crystal	symmetry	case	experiment	functional	remark	result
Ni3Sn-type Ti3In	-	-	-	the RPA on formation and cohesion (on r2SCAN's orbitals)	-	RPA cohesive energy 4.24 eV atom⁻¹
Zr4Ir	I4/m	species: H2, start: crystal	-	BEEF-vdW	-	first-step H2 uptake by mass 0.36 %
LiTa3O8	C2/c	-	-	r²SCAN	-	net magnetization 0.00 μB per atom
MgAl2SiN4	Pmn2_1	-	-	AFQMC on cohesion (against r2SCAN)	-	cohesive energy correction ΔE_coh from AFQMC 0.03 eV atom⁻¹
TiTaO4	I41md	gap: HSE06, wavelength: 589, thickness: 500	-	r2SCAN+U with independent particles and HSE06's gap, at long wavelengths	-	static refractive index in the independent-particle approximation 2.24; static birefringence Δn (IPA) 0.140
K2Ca3Si3O10	P-1	-	-	HSE	-	average volume per atom 13.8 Å3/atom
L12 Ni3Pt	Pm-3m	(110) surface	-	r²SCAN	-	vacuum work function 4.58 eV
BaSr3Y2Os2O12	Pn-3	-	-	a study of an altermagnet's splitting in HSE06 (with r2SCAN's k-mesh correction)	from a coarse k-mesh	mean AM spin splitting at the HSE06 level 0.009 eV
In2BiSe	P-3m1	(11-20)-oriented surface	-	r2SCAN+rVV10	-	ionization energy 4.65 eV
CaLaMgTaO6	P2_1	-	-	derived from the RPA on formation and cohesion (on r2SCAN's orbitals)	-	RPA-calculated energy of formation per atom of oxygen -5.64 eV
Ti6Ge5	Ibam	-	-	DFT-LDA	-	density ρ 6.52 g/cm3; decomposition energy (negative if stable) 12 meV per atom; total DOS at the Fermi energy 0.89 per eV per atom
MgMo2O4	Fd-3m	-	-	DFT (HSE06)	-	HSE06 generalized Kohn–Sham gap underlying the G₀W₀ calculation 2.72 eV
ReO3-type ScF3	-	-	formation enthalpy -1629 kJ/mol (298.15 K, fluorine calorimetry)	r2SCAN+rVV10	-	E_f -4.27 eV atom⁻¹
Gd3AlO6	Cmc2_1	-	-	HSE	-	computed lowest direct bandgap 5.93 eV
Na3AsS4	I-43m	(100) surface	-	r²SCAN	-	ionization energy 6.26 eV
Ni4Au2Si7	C2/m	(11-1)-oriented surface, no spin	-	r²SCAN	-	E_surf 1.46 J/m^2